First-principles data

r2SCAN+rVV10 run on tetragonal SnMgCu2Te4 (space group I-4) (remark: with spin-orbit coupling) finished: signed distance to the hull of all other phases (positive above) = 31 meV atom⁻¹
DFT-HSE06 run on Gd2S3-type Y2O3 finished: calculated E_g = 4.3 eV [experiment: Y2O3 (Ia-3): band gap 5.6 eV (approximate value)]
DFT-r2SCAN run on monoclinic Cu2SiS3 (space group P21/c) finished: incompressibility = 56 GPa
DFT-r2SCAN run on CaIF (space group P4/nmm) finished: total magnetic moment per atom = 0.0 μ_B/atom
DFT-r2SCAN run on zinc blende SiC, (110) slab finished: surface formation energy = 3.2 J/m2 [experiment: SiC (phase not stated): mean surface energy 2.8 J/m² (ceramic)]
r2SCAN+U+rVV10 run on rhombohedral K6Li2MnMo6O24·12H2O (space group R-3m) finished: ΔE_f = -1.6 eV/atom
r2SCAN+U+rVV10 run on Cu3SiO4 (space group P4/n) finished: volumetric mass density = 4.94 g/cc, signed distance to the hull of all other phases (positive above) = 125 meV atom⁻¹
DFT-r2SCAN run on gamma-Nb5Si3, (10-12) slab finished: E_vac − E_F = 4.3 eV
DFT-r2SCAN run on monoclinic CoTeO4 (space group P21/c) finished: mean atomic volume = 11 Å³ per atom
r2SCAN+U run on HoCrO4 (space group I41/amd) finished: mean atomic volume = 13 Å³ per atom [experiment: volume 13.21 Å³/atom (diffraction)]
r2SCAN+U run on NdCrO3 (space group Pnma) finished: mean atomic volume = 12 Å³ per atom [experiment: volume 11.33 Å³/atom (diffraction)]
DFT-r2SCAN run on SrAlH5 (space group Pbcm) finished: mean atomic volume = 10 Å³ per atom [experiment: volume 10.49 Å³/atom (diffraction)]
r2SCAN+rVV10 run on Ba2As2Se5 (space group P21) finished: ΔE_f = -1.2 eV/atom
DFT-PBEsol run on hexagonal Pt6NaGe4 (space group P-6m2) finished: total magnetic moment per atom = 0.0 μ_B/atom
DFT-r2SCAN run on monoclinic Al9Fe3Y (space group C2/m) finished: ΔE_f = -0.3 eV/atom
AFQMC on cohesion (with the RPA's size correction) run on brizziite (NaSbO3) finished: auxiliary-field QMC cohesive energy E_coh = 4.19 eV/atom, correlation fraction of the cohesive energy (E_coh^corr/E_coh) = 49 %
r2SCAN+U+rVV10 run on monoclinic Rb2Cu(SO4)2·6H2O (space group P21/c) finished: volumetric mass density = 2.69 g/cc, signed distance to the hull of all other phases (positive above) = -5 meV atom⁻¹ [experiment: density 2.57 g/cm³]
r2SCAN+U run on ScMoO2 (space group C2/c) finished: ΔE_f = -2.6 eV/atom
DFT-r2SCAN run on TiMoB2 (space group Amm2) finished: incompressibility = 276 GPa
DFT-r2SCAN run on orthorhombic RuK2O4 (space group Pnma) finished: highest magnetic moment on any atom = 0.79 Bohr magnetons, net magnetization = 0.00 T, energy gain of the FM state over the most stable alternative spin configuration = -4 meV per magnetic atom
r2SCAN+U run on monoclinic CoO2 (space group C2/m) finished: volumetric mass density = 4.81 g/cc, signed distance to the hull of all other phases (positive above) = 159 meV atom⁻¹
r2SCAN+U run on triclinic V2Lu2O7 (space group P-1) finished: ΔE_f = -3.2 eV/atom
the RPA on formation and cohesion (on r2SCAN's orbitals) run on cubic Fe11Si5 (space group Pm-3m) finished: RPA atomization energy per atom = 4.52 eV/atom, ΔE_f^RPA = -0.226 eV/atom
HSEsol run on monoclinic Zn3TeSe2 (space group Cc) (remark: the crystal is unstable) finished: energy cost of selenium loss to the elemental solid = 1.682 eV per Se atom